First-principles data

Calculations on a neutral Sc-on-Ni antisite in ScNiAlO4 (space group Imma) (28-atom cell) with DD-PBE0 (remark: not the ground state) yield a theoretical largest energy gap near the Fermi level of 1.438 eV, a theoretical ε(lowest unoccupied) − ε(highest occupied) of 0.000 eV, a total magnetization of the cell of 5 Bohr magnetons and a maximum spin magnetic moment on a single atom of 1.702 Bohr magnetons.
With DFT (PBEsol), we obtain for Al substituting for Cd in Ca5Cu2Cd (space group Fmmm) (1 in 4) a lattice parameter a of 11.01 angstrom, a lattice parameter b of 11.02 angstrom, a c-axis lattice parameter of 14.47 angstrom, an average nearest-neighbor distance at the 10-coordinate dopant site of 3.343 angstrom and a change in average atomic volume of -0.416 %.
Calculations on a C-on-B substitution in B₂LaOs₂ (space group Fddd, no. 70) (1 in 12) with HSE06 hybrid DFT yield a near-Fermi-level density of states (DOS, window half-width ≈ 0.4 eV) of 0.267 states/eV per atom.
With HISS, we obtain for the Pd₂Se₃Sn (0001) surface (space group P3̄m1, no. 164) (10.0 Å film) a work function of 4.83 eV.
With DFT (PBEsol), we obtain for the Co₂Nb₂Rh (100) surface (space group P4/mbm, no. 127) (10.1 Å film) a work function of 4.16 eV.
Calculations on Au substituting for Mn in hexagonal MnCoGe (space group P63/mmc) (1 in 12) with SevenNet-l3i5 (machine-learned potential) yield a ΔE_sub of 1.42 eV.
With r2SCAN meta-GGA, we obtain for the (100) surface of Sc2Au2Zn3 (space group C2/m) (8.8 Å film) a theoretical band gap of 0.00 eV.
In experiments on HgSiTe4Tl2 (I-42m), a = 8.393, c = 7.04 Å (powder, X-ray diffraction) and the density is 7.687 g/cm³ (tetragonal, X-ray density). With DFT (PBEsol), we obtain for HgSiTe₄Tl₂ (space group I4̄2m, no. 121) a lattice parameter a of 8.326 angstrom, a c-axis lattice parameter of 6.985 angstrom, a density of 7.872 g/cm3, a mean NN distance of 2.809 angstrom and a shortest interatomic distance of 2.552 angstrom.
With HSE06 hybrid DFT, we obtain for Au₂BaMg (space group R3̄m, no. 166) a theoretical band gap of 0.00 eV.
Calculations on the CaLa₂O₆Zr (101̄0) surface (space group R3̄, no. 148) (6.9 Å film) with r²SCAN+D3(BJ)-ATM (remark: doubtful: it includes the strain energy of another functional's geometry) yield a surface energy per unit area of 1.24 J/m^2.
Calculations on the As₂MgPd₇Sb₂ (001) surface (space group C2/m, no. 12) (15.0 Å film) with HSE06 hybrid DFT (remark: doubtful: it includes the strain energy of another functional's geometry) yield a surface energy per unit area of 1.23 J/m^2.
Calculations on an O-on-B substitution in AlB₂ (space group P6/mmm, no. 191) (2.08% O) with r²SCAN+rVV10 yield a near-Fermi-level density of states (DOS, window half-width ≈ 0.4 eV) of 0.116 states/eV per atom.
With HSE06 hybrid DFT, we obtain for the NbSiY (100) surface (space group P4/nmm, no. 129) (7.9 Å film) a theoretical band gap of 0.00 eV.
Calculations on Y5LuRu4Ni2 (space group I4/mmm) with HSE06 hybrid DFT yield a mean atomic volume of 19.2 A^3/atom.
With r2SCAN meta-GGA, we obtain for Au₂GaZr (space group Fm3̄m, no. 225) a lattice parameter a of 6.621 angstrom, a density of 12.70 g/cm3, a mean NN distance of 2.867 angstrom and a shortest interatomic distance of 2.867 angstrom.
With HISS+SOC, we obtain for the Hf₂N (001) surface (space group Pnnm, no. 58) (6.4 Å film) a work function of 3.33 eV.